Simulation summary

r2SCAN+D3(BJ) predicts that Cl [Pbca] has a cell volume per atom of 27.4 Å³/atom. Measurements on Cl (Cmce) find a volume of 27.89 Å³/atom (55 K, diffraction).
DFT (PBEsol) gives Cd6Se5Te [No. 12] (at 2 gigapascals) a cell volume per atom of 22.4 Å³/atom.
DFT (PBEsol) gives Sn3Mg4Se5Te2 [No. 160] a cell volume per atom of 24.5 Å³/atom.
DFT (PBEsol) gives Ta6W [C2/m] (+4.5% biaxial strain in the (010) plane) a cell volume per atom of 18.1 Å³/atom.